Calculated properties

InGa3As4 (P-4m2), neutral Ga vacancy (site 2 of 2), 32-atom cell, from the pure elements
functional: DFT (LDA)
defect formation energy: 3.2 eV

Cu (Fm-3m), (001) surface, 14.3 Å film
functional: PBE+D3(BJ)
surface energy: 2.4 J/m2
experimental value: Cu (fcc, Fm-3m): mean surface energy = 1.7 J/m²

HfZr5Si2O16 (I-4m2)
functional: DFT-PBEsol
volume: 10 Å³/atom

Li-Cu compound LiCu (P4/mmm)
functional: WC
density of states within about 0.4 eV of the Fermi level: 0.322 states/eV per atom
Drude plasma energy (mean over directions): 7.740 eV
Drude plasma energy (in the basal plane): 8.033 eV
Drude plasma energy (along c): 7.117 eV
resistivity times mean free path, ρλ (mean over directions): 8.182 10⁻¹⁶ Ω m²
resistivity times mean free path, ρλ (in the basal plane): 7.897 10⁻¹⁶ Ω m²

Li-Ir-Ga compound LiIrGa2, (110) thin film, ~8 Å thick, outermost Li replaced by Cd
functional: rev-vdW-DF2
work function: 4.4 eV

Mo3NbS3Se2Te3 (Pm)
functional: PBE+D3(BJ)
density: 6.783 g/cm³
mean distance to the nearest neighbour: 2.513 Å
lattice constant a: 5.782 Å
lattice constant b: 3.272 Å
lattice constant c: 13.19 Å
β of the conventional cell: 93.13 °

ferroelectric LiTaO3 (R3c), neutral Li-on-Ta antisite, 40-atom cell
functional: DFT (LDA)
calculated widest gap near the Fermi level: 3.492 eV
calculated gap between filled and empty levels: 0.000 eV
experimental value: undoped LiTaO3 (R3c): band gap = 4.7 eV

LiBi2NbO6 (Pm)
functional: DFT-PBEsol
volume: 16 Å³/atom

titanium aluminum oxide (TiAl3O6) (R3)
functional: BLYP
largest spin moment on one atom: 0.854 μB

cobalt nickel silicide (CoNiSi4) (R-3m), (11-20) face, 7.5 Å thick film
functional: r2SCAN+rVV10
work function: 5.1 eV

Cu-Zn compound Cu4Zn (I4/m), (110) face, 12.3 Å thick film
functional: RPBE
work function: 4.1 eV

LiTiPO5 (Pnma), neutral Li vacancy, 32-atom cell, from the pure elements
functional: DFT (LDA)
defect formation energy: 5.6 eV

ordered Mg0.5Zn0.5Cl2 (P2/m), isolated sheet, 2-layer
functional: HSE06@PBE
calculated band gap: 5.9 eV

Fe4SeTe3 (Fmm2)
functional: PET-OMat-S (machine-learned potential)
volume: 22 Å³/atom

In6As5Sb (P3m1), Cd substituting for In (site 2 of 6), 16.7% Cd
functional: DFT-PBE
remark: doubtful
net spin moment of the cell: 0.000 μB
largest spin moment on one atom: 0.000 μB

scandium indium aluminum nitride (ScIn2Al3N6) (Cm)
functional: rev-vdW-DF2
hole mass (harmonic mean over directions): 1.225 m_e

WGeSi (Cmmm)
functional: DFT-PBE
volume: 15 Å³/atom

Bi4Tl2RbCsO8 (C2)
functional: MACE-MPA-0 (machine-learned potential)
transverse speed of sound in a polycrystal: 0.951 km/s
elastic Debye temperature: 107.1 K

body-centered tetragonal zinc monoxide, (100) face, 8.4 Å thick film
functional: DFT-PBE
mean distance to the nearest neighbour: 1.918 Å
distance between the film's outermost nuclei: 6.180 Å
shortest distance between two atoms: 1.871 Å

RbRu2Ge2 (Fddd), (010) surface, 10.6 Å film
functional: optB88-vdW
remark: doubtful: it includes the strain energy of another functional's geometry
surface energy: 1.3 J/m2

palladinite (palladium monoxide)
functional: DFT-PBEsol
calculated band gap: 0.0 eV
experimental value: optical gap = 0.6 eV (298 K, diffuse reflectance)

Ti2SnZrPb2Sr2O12 (I4mm)
functional: WC
remark: doubtful: it includes the strain energy of another functional's geometry
energy of formation: -2.6 eV/atom

ordered Cd0.5Zn0.5O (R3m), (11-20) face, 10.1 Å thick film
functional: DFT-PBE
ionization energy: 5.7 eV

indium(II) selenide (Pnnm), (001) face, 10.3 Å thick film
functional: PBEsol+D3(BJ)
ionization energy: 5.4 eV

lanthanum platinum silicide (LaPt2Si2) (P4/nmm)
functional: DFT-PBE
density of states within about 0.2 eV of the Fermi level: 0.523 states/eV per atom

iron disulphide, (001) thin film, ~8 Å thick, outermost S replaced by Te
functional: DFT-r2SCAN
calculated band gap: 0.4 eV

tantalum niobium oxide (TaNbO5) (Pmc2_1), neutral V_Ta defect, 28-atom supercell, referenced to the pure elements
functional: PET-OMat-S (machine-learned potential)
defect formation energy: 17.6 eV

Fe-Pt-Pd compound Fe2Pt3Pd3 (P4mm)
functional: EAM (force field)
bulk modulus: 231 GPa

Ba2ZrTiO6 (Pmm2)
functional: DFT-PBE
calculated band gap: 2.3 eV
experimental value: Ba2ZrTiO6 (alloy, Pm-3m): band gap = 3.3 eV (diffuse reflectance)

cobalt palladium nickel silicide (CoPdNiSi6) (Imm2)
functional: DFT-PBEsol
volume: 14 Å³/atom

ZrTiS4 (P-3m1), As substituting for S (next to 3 Zr), 1 in 16
functional: r2SCAN+rVV10
calculated gap between filled and empty levels: 0.000 eV

ordered Sn0.75Si0.25C (P-43m)
functional: PBE+rVV10L
remark: doubtful: it includes the strain energy of another functional's geometry
energy of formation: 0.5 eV/atom